MACE-MPA-0 (machine-learned potential) run on CuZr [Cm] finished: volume = 17.8 Å³/atom
GGA-PBE run on CdHgSTe [Pmm2, No. 25], biaxial ε∥ = +0.5%, (001) plane finished: lattice constant a = 4.487 Å, lattice constant b = 4.498 Å, lattice constant c = 12.40 Å, density = 6.271 g/cm³, mean distance to the nearest neighbour = 2.704 Å, shortest distance from S to its first shell of neighbours = 2.605 Å
GGA-PBE run on CaZrO3 [P4mm] finished: volume = 14.5 Å³/atom [measured: CaZrO3 (Pm-3m): volume 12.99 Å³/atom (diffraction)]
GGA-PBE run on C14 Fe2Sc [P6_3/mmc, No. 194], biaxially strained by -3% in the (10-10) plane, cell otherwise fixed finished: density of states within about 0.4 eV of the Fermi level = 0.952 states/eV per atom, spin polarisation near the Fermi level = 0.51 %, largest spin moment on one atom = 1.295 μB